Computed values

Formula; Space group; Case; Theory; Result; lab value
BaTeF6; C2/m; -; HSE12; theoretical band gap 6.0 eV; -
Ag2CoAu9; C2/m; -; HISS; net magnetic moment 0.2 μB/atom; -
Mo4SiGe; Pmc2_1; -; r2SCAN; formation energy 0.0 eV/atom; -
IrCo2PtSi4; Pmmm; cell parameters taken from IrCo2NiSi4; MVS; theoretical band gap 0.0 eV; -
C18Br6; Fdd2; at 4.5 gigapascals; rVV10; volume 16 Å³/atom; C18Br6 (Fdd2) at ambient pressure: volume 19.28 Å³/atom (150 K, diffraction)
Lu2SbO2; I4/mmm; -; HSEsol; density of states within about 0.2 eV of the Fermi level 0.099 states/eV per atom; -
InAlWO6; P-31c; +2.4% biaxial strain in the (11-20) plane, other dimensions held; PBEsol; mean electron effective mass 0.85 m_e; -
In3S4; C2/m; -; LDA; "density of states within about 0.2 eV of the Fermi level 0.178 states/eV per atom; energy relative to the Fd-3m structure -0.07 meV/atom"; -
NaAs3O4I2; Amm2; at 8 gigapascals; PBEsol+D3(BJ); mean electron effective mass 0.29 m_e; -
MgHf2C; R3m; cell parameters taken from MgTi2C; SevenNet-0 (machine-learned potential); "shear modulus (Hill average) 36.09 GPa; Young's modulus (Hill average) 98.44 GPa; elastic constant C11 213.5 GPa; elastic constant C12 117.6 GPa; elastic constant C13 89.39 GPa; elastic constant C33 125.3 GPa"; -
Ta2Ir12AlGa; I4/mmm; -; PBEsol; density of states within about 0.4 eV of the Fermi level 0.732 states/eV per atom; -
In4Ga4Se7Te; P3m1; -; TASK; theoretical smallest direct gap 1.102 eV; -